Computed values

With PBEsol, we obtain for HfMo3N4 [Pm-3m] a calculated band gap of 0.0 eV.
With r2SCAN+SOC, we obtain for NbNiPt [C2/c] ((001) plane strained biaxially by +4.5%) a calculated band gap of 0.0 eV.
With LDA (VWN), we obtain for CdZr2Al [P4/mmm] a calculated band gap of 0.0 eV.
Calculations on PrAuPb [P6_3mc] with HSE06 yield a calculated band gap of 0.0 eV.
Calculations on SrRuSn3 [I4mm] with rev-vdW-DF2 yield a calculated band gap of 0.0 eV.
With AK13, we obtain for ordered MgGe0.5Si0.5P2 [I-4] a calculated band gap of 2.3 eV.
With MN15, we obtain for CuZn2InS4 [I-42m] (fixed CuZn2GaS4 cell) a calculated band gap of 3.9 eV.
With HSE06, we obtain for CsRbYInO4 [P2/m] a calculated band gap of 4.1 eV.
With HSE06, we obtain for La2Y3LiS8 [P1] a calculated band gap of 2.8 eV.
When unstrained MgSe (zincblende, F-43m) is measured, the band gap is 4.0 eV. With M06-HF, we obtain for rock-salt MgSe [Fm-3m] (+4.5% biaxial strain in the (110) plane) a calculated band gap of 6.9 eV.
With B3PW91, we obtain for Zn2GeTe4 [I-42m] a calculated band gap of 1.7 eV.
With HSE06, we obtain for KSnSe3 [P-1] a calculated band gap of 1.8 eV.
With HSE06, we obtain for In2Se [R-3m] (fixed In2S cell) a calculated band gap of 0.0 eV.
With v2-sregTM, we obtain for AuInTe4 [C2/m] ((001) plane strained biaxially by -3%) a calculated band gap of 0.0 eV.
As measured, WSe2 (P63/mmc) has a band gap of 1.2 eV (2H). With GW (G₀W₀@r2SCAN), we obtain for 2H-WSe2 [P63/mmc] a calculated band gap of 1.4 eV.
Measurements on unstrained CuSiO3 (dehydrated dioptase, R-3) find a band gap of 3.52 eV (powder, 300 K, UV-VIS reflectance). With HSE06+D3(BJ), we obtain for CuSiO3 [Pmma] ((001) plane strained biaxially by +0.5%) (remark: not the ground state) a calculated band gap of 3.8 eV.
With HSE06, we obtain for Rb2Li2CaZnSe4 [C222] (+1.12% shear, axes [010] and [001]) a calculated band gap of 3.0 eV.
With HSE06, we obtain for ordered Ta2.5Nb0.5CN2 [Amm2] a calculated band gap of 0.0 eV.
With vdW-DF-cx, we obtain for Al2B3P4Sb [R3m] a calculated band gap of 0.4 eV.
Calculations on InGa2BP4 [R3m] with MGGAC yield a calculated band gap of 0.8 eV.
Calculations on KGaSSe [R3m] with HISS yield a calculated band gap of 2.2 eV.
With HSE06, we obtain for RbGaSbH [P3m1] a calculated band gap of 1.4 eV.
With HSE06, we obtain for W2IrPt [Pmm2] a calculated band gap of 0.0 eV.
With GW (G₀W₀@PBE), we obtain for ordered TlCd0.5Zn0.5F3 [Fm-3m] (fixed Cs2CdZnF6 cell) a calculated band gap of 6.3 eV.